Calculated properties

tetragonal titanium germanide TiGe (P4/mmm) was studied in LDA (remark: without LO-TO splitting), where its highest phonon wavenumber at q = 0 (without LO–TO splitting) equals 291 cm⁻¹. Within r²SCAN, α-strontium is found to have a polycrystalline shear modulus in the Voigt-Reuss-Hill approximation of 5.87 GPa, a VRH Young's modulus of 15.17 GPa, an elastic tensor component C11 of 15.17 GPa, an elastic tensor component C12 of 10.58 GPa, an elastic tensor component C44 of 10.81 GPa and a polycrystalline Poisson's ratio ν (Hill average) of 0.291. Experimentally, it has a shear modulus of 6.03 GPa, a Young's modulus of 15.7 GPa (fcc, 300 K, annealed), a C11 of 17 GPa (from measured phonon spectra), a C12 of 9.9 GPa (single crystal, 298 K), a C44 of 9.9 GPa (from measured phonon spectra) and a Poisson's ratio of 0.28 (α (A1), 298 K). orthorhombic intermetallic V5Ru (Cmmm) was studied in PBEsol, where its near-Fermi-level density of states (DOS, window half-width ≈ 0.2 eV) equals 0.952 states/eV per atom. Within r²SCAN, Cs3TaSe2Po2 (Fmm2) is found to have a bulk modulus B0 of 11 GPa.